Benchmark for NbCd3 (Pm-3m)

Volume: calculated: PET-OMAD-S (machine-learned potential) 18.95 Å³/atom; optPBE-vdW 20.15 Å³/atom; SCAN 19.14 Å³/atom; PBEsol 18.94 Å³/atom; PBE 19.85 Å³/atom; mBEEF 19.39 Å³/atom; N12 19.33 Å³/atom; MACE-MPA-0 (machine-learned potential) 19.54 Å³/atom; HSE06 19.58 Å³/atom; LDA 18.3 Å³/atom; rVV10 20.03 Å³/atom; r2SCAN 19.49 Å³/atom; LAK 21.13 Å³/atom; MS0 19.24 Å³/atom | experiment: 18.72 Å³/atom (diffraction)
Lattice constant a: calculated: r2SCAN 4.275 Å; PBEsol 4.231 Å | experiment: 4.215 Å (ordered Cu3Au type)